DFT results

1. CaCu3Ir4O12 (Im-3): r2SCAN computed E_gap 0.0 eV
2. AsMgSe3 (C2/m): HSE06 computed E_gap 2.2 eV
3. spinel CdIn2Se4: r2SCAN computed E_gap 0.7 eV; vs experiment: CdIn2Se4 (α, P-42m): band gap 1.51 eV (300 K, indirect, absorption)
4. CaO5Zn4 (P3m1): HSE06 computed E_gap 2.0 eV
5. GeO2 (P-31m): HSE06 computed E_gap 3.1 eV; vs experiment: GeO2 (rutile, P42/mnm): band gap 4.68 eV
6. Ti2Ta3W (P-1): r2SCAN computed E_gap 0.0 eV
7. As2CuGa3Te2 (P-4m2): HSE06 computed E_gap 0.9 eV
8. Au3GaMg2 (P-3m1): r2SCAN computed E_gap 0.0 eV
9. MnMo8O32Zr7 (P1): HSE06 computed E_gap 1.5 eV
10. Nb4O15Ra5 (P-3m1): HSE06 computed E_gap 4.1 eV
11. kesterite Ag2GeS4Zn (I-4): DD-r²SCANH with spin-orbit coupling computed E_gap 2.5 eV; vs experiment: Ag2GeS4Zn (phase not stated): band gap 2.5 eV (powder)
12. BeHg3Te4 (I-42m): HSE06 computed E_gap 0.9 eV
13. O7Pa2Pb2 (P1): r2SCAN computed E_gap 2.0 eV
14. GeSb2Se4 (R-3m): HSE06 computed E_gap 0.4 eV
15. tetradymite (Bi2Te2S) (R-3m): HSE06 computed E_gap 0.6 eV; vs experiment: band gap 0.22 eV (polycrystal, from the Seebeck coefficient against temperature)
16. TlSrO2 (Cmmm): HSE06 computed E_gap 0.7 eV